Simulation summary

LiTiN3 (space group C2/m)
functional: r²SCAN+D4
energy of formation: -1.07 eV per atom

AgCsO (space group #63)
functional: GGA-PBEsol
energy of formation: -0.76 eV per atom

LuGa3 (space group Pm-3m)
functional: r²SCANh
energy of formation: -0.51 eV per atom
experiment: formation enthalpy = -209 kJ/mol (high-temperature direct synthesis calorimetry)

BaCu3K2Sb3 (space group #167)
functional: r²SCAN+rVV10
energy of formation: -0.45 eV per atom

AuHgPS4 (space group #5)
functional: r²SCAN+D4
energy of formation: -0.18 eV per atom

I3NaSn (space group #44)
functional: r²SCAN+rVV10
energy of formation: -0.88 eV per atom

PdSTeTl2 (space group #26)
functional: r²SCAN+rVV10
energy of formation: -0.38 eV per atom

Be3Ti2Zn (space group #166)
functional: GGA-PBEsol
energy of formation: -0.18 eV per atom

Ca3Ga3TaSi2O14 (catangasite) (space group #150)
functional: r²SCAN
energy of formation: -2.91 eV per atom

Se2TlY (space group #160)
functional: r²SCAN
energy of formation: -1.60 eV per atom

HgMgZn (space group #194)
functional: r²SCAN
energy of formation: -0.11 eV per atom

LaRh3B2 (space group P6/mmm)
functional: r²SCAN+rVV10
energy of formation: -0.73 eV per atom

Rb2AlF5 (rubidium pentafluoroaluminate) (space group #123)
functional: r²SCAN
energy of formation: -3.52 eV per atom

BScSi (space group #109)
functional: GGA-PBEsol
energy of formation: -0.73 eV per atom

La2MoO6 (space group #121)
functional: r²SCAN
energy of formation: -3.10 eV per atom

Rb2AgBi (space group Cmcm)
functional: r²SCAN
energy of formation: -0.41 eV per atom